Crystal & Symmetry & Case & Method & Cell volume per atom [Å³/atom] & experimental value \\
\hline
TiAg & P$\bar{3}$m1, trigonal & (2+2) SL & DFT-LDA & 16.1 & TiAg (P4/mmm): volume = 17.17 Å³/atom (diffraction) \\
HfZrN$_{2}$O & I4mm, tetragonal & - & BEEF-vdW & 17.8 & - \\